- Zn6S2Se3Te in P3m1: Stillinger-Weber (force field) (remark: without LO-TO splitting) maximum zone-center phonon frequency (no LO-TO splitting) 430 1/cm
- Zn3B2Ge3C2 in P-6m2: PBE (remark: doubtful) N(E) within ~0.2 eV of EF 0.196 states/eV per atom
- ordered Zr0.25Ti0.75N in C2/m: PBE N(E) within ~0.2 eV of EF 0.421 states/eV per atom
- NbZrSi2O8 in I-4m2: PBE N(E) within ~0.4 eV of EF 0.235 states/eV per atom
- MoCoSi in F-43m: PBE net magnetic moment μ 0.00 μB/atom
- half-Heusler NiMnSb in F-43m, -1.2% uniaxial strain along [001]: PBEsol N(E) within ~0.2 eV of EF 0.247 states/eV per atom, average band velocity magnitude at EF 8.003 10⁵ m/s, spin polarization near EF 91.89 %, maximum local spin moment 3.517 μB, strain energy 0.989 meV atom⁻¹, uniaxial stress (tension positive) -1.577 GPa [measured: unstrained NiMnSb (F-43m): ordered moment 3.85 μB (for Mn, XMCD sum rules)]
- gallium phosphide, two-dimensional crystal: LDA ionization potential (IP) 5.55 eV
- Cu2Zn in I4/mmm, on the lattice of Ag2Zn: PBE average Cu-site bond length (12 nearest neighbors) 2.855 Å
- RuCoPtCu in P4mm: SevenNet-0 (machine-learned potential) atomic volume 12.9 Å³/atom
- PtSSe in P1: r2SCAN+rVV10 N(E) within ~0.4 eV of EF 0.151 states/eV per atom
- AgMo7 in Im-3m: SevenNet-0 (machine-learned potential) bulk elastic modulus 219 GPa
- ordered MoSe0.25Te1.75 in P3m1: PBEsol calculated Eg (direct) 0.618 eV
- ordered CdS0.5Se0.5 in R-3m: PW91 atomic volume 22.3 Å³/atom
- scandium tantalate in P-1, +1.5% [100] uniaxial strain: PBEsol strain energy 1.532 meV atom⁻¹, uniaxial stress (tension positive) 3.406 GPa
- Ca3NCl3 in Pm-3m, at 1 GPa: PET-MAD-S 1.6+D3(BJ) (machine-learned potential) atomic volume 21.5 Å³/atom
- TaSbO5 in I4mm: SCAN (remark: doubtful: it includes the strain energy of another functional's geometry) enthalpy of formation -2.06 eV/atom